Calculated properties

When Ca2SiO4 (monoclinic, P21/c) is measured, the formation enthalpy is -2255.2 kJ/mol (298 K).
Task: estimate the r2SCAN result for K2NiF4-type dicalcium silicate.
Answer: formation energy -3.2 eV per atom

Task: estimate the MACE-MPA-0 (machine-learned potential) result for Ru2CoAl4 (space group R-3m).
Answer: bulk modulus 159 GPa

Experimentally, unstrained ZnTe (zinc blende, F-43m) has a highest zone-centre phonon of 177 cm⁻¹ (single crystal, 300 K, off-resonance Raman).
Task: estimate the PBEsol result for cubic zinc telluride (+0.8% uniaxial strain parallel to [111]) (remark: without LO-TO splitting).
Answer: highest zone-center phonon frequency 181 cm⁻¹

Task: estimate the r2SCAN+D3(BJ)-ATM result for CuAg (space group P6/mmm, no. 191).
Answer: density of states within about 0.2 eV of the Fermi level 0.298 states/eV per atom

Q: What does HSE06 give for MgP<sub>2</sub>O<sub>6</sub> (magnesium metaphosphate) (space group P-31m, no. 162)?
A: The calculated band gap is 8.4 eV.

Task: estimate the HSE06 result for Zr3C (space group Immm).
Answer: lowest optical phonon at the zone centre (negative if imaginary) 153.3 cm⁻¹

Q: What does HSE06 give for Al4GaInP2Sb4 (space group Cm, no. 8)?
A: The calculated band gap is 1.4 eV.

Task: estimate the r2SCAN result for Cu2SnS3 (space group Imm2) (-1% biaxial strain in the (001) plane) (remark: without LO-TO splitting).
Answer: highest zone-center phonon frequency 355 cm⁻¹

Task: estimate the r2SCAN result for Rh<sub>5</sub>Cu (space group P4/mmm, no. 123) (at a pressure of 4 GPa).
Answer: lattice constant a 2.677 Å, lattice constant c 11.05 Å, density 12.12 g/cm³, mean distance to the nearest neighbour 2.627 Å, shortest distance from Cu to its first shell of neighbours 2.597 Å and longest distance from Cu to its first shell of neighbours 2.677 Å

Task: estimate the WC result for MgCa<sub>2</sub>Pt<sub>2</sub> (space group Immm, no. 71).
Answer: calculated band gap 0.0 eV

Q: What does PBEsol give for Hf<sub>3</sub>In (space group Fmmm, no. 69)?
A: The volume is 21 Å³ per atom.

Task: estimate the MACE-MPA-0 (machine-learned potential) result for WPtCu (space group I4mm).
Answer: lowest optical phonon at the zone centre (negative if imaginary) 104.2 cm⁻¹